First-principles data

| compound | symmetry | functional | remark | result | lab value |
|---|---|---|---|---|---|
| Y<sub>5</sub>Sn<sub>3</sub> | No. 193 | r2SCAN | - | total magnetic moment per atom 0.04 μB per atom | - |
| corundum-type Mg<sub>4</sub>Ta<sub>2</sub>O<sub>9</sub> | - | BEEF-vdW | without LO-TO splitting | highest Γ-point phonon frequency 788 cm⁻¹ | highest zone-centre phonon 823 cm⁻¹ (powder, 84 K, Raman scattering) |